DFT results

hexagonal Cu₂BiBr (P6̄m2, No. 187) by r²SCAN => density of states at the Fermi level 0.296 states/eV per atom, mean Fermi velocity 5.926 10⁵ m/s
face-centered cubic platinum, -1.2% equibiaxial strain in (111) by DFT-LDA => density of states at the Fermi level 1.801 states/eV per atom, mean Fermi velocity 4.394 10⁵ m/s, energy relative to the unstrained cell 4.886 meV/atom, mean in-plane stress, positive in tension -4.773 GPa
cubic nickel disilicide (Fm3̄m, No. 225) by r²SCAN => density of states at the Fermi level 0.269 states/eV per atom, mean Fermi velocity 6.640 10⁵ m/s
Pd2HgAg (C2/m), +2% biaxial strain in the (010) plane, other dimensions held by r²SCAN => density of states at the Fermi level 0.459 states/eV per atom, energy relative to the unstrained cell 11.83 meV/atom, mean in-plane stress, positive in tension 5.404 GPa
MnFeCl₄, two-dimensional crystal by r²SCAN => density of states at the Fermi level 0.886 states/eV per atom, spin polarisation near the Fermi level -100 %, largest spin moment on one atom 4.401 μB
hexagonal NiPt (P6̄m2, No. 187), lattice parameters set to NiAg values by GGA-PBEsol => density of states at the Fermi level 1.930 states/eV per atom, spin polarisation near the Fermi level -77.98 %, largest spin moment on one atom 0.810 μB; vs measured: unstrained Ni0.5Pt0.5 (alloy, Fm-3m): ordered moment = 0.28 μB (for Ni, magnetic diffuse neutron scattering)
monoclinic PtPdCo₂Si₄ (Pm, No. 6), -3% strain along [010], no Poisson relaxation by GGA-PBEsol => density of states at the Fermi level 0.284 states/eV per atom
orthorhombic AgAl (Pmmn, No. 59), -1.2% equibiaxial strain in (010) by GGA-PBEsol => density of states at the Fermi level 0.234 states/eV per atom